Calculated properties

We ran GW (G0W0@PBE) on As2CaCd2 [P-3m1] and found that its calculated direct band gap is 0.608 eV.
We ran GW (G0W0@PBE) on Ge2Sc2Te5 [P-3m1] (+2% (0001) biaxial strain) and found that its calculated direct band gap is 0.998 eV.
When AlAs6Ga5 [P3m1] is calculated with DFT (PBE), the calculated direct band gap is 0.324 eV.
We ran LDA (VWN) on F2K4Se2Sr [P4/mmm] ([001] axis strained uniaxially by +2.4%) and found that its calculated direct band gap is 1.201 eV.
We ran GW (G0W0@PBE) on HNaS [P21/m] and found that its calculated direct band gap is 5.321 eV.
We ran rev-vdW-DF2 on O2Ti (anatase) and found that its calculated direct band gap is 2.356 eV. Experiment gives it a smallest direct gap of 3.5 eV (anatase).
When C2Na2Pd [P-3m1] (under 10 GPa pressure) is calculated with DFT (PBEsol), the calculated direct band gap is 0.780 eV. Experiment gives C2Na2Pd (P-3m1) at ambient pressure a smallest direct gap of 2.09 eV (powder, diffuse reflectance).
We ran GW (G0W0@PBE) on O5TaV [Cm] and found that its calculated direct band gap is 3.408 eV.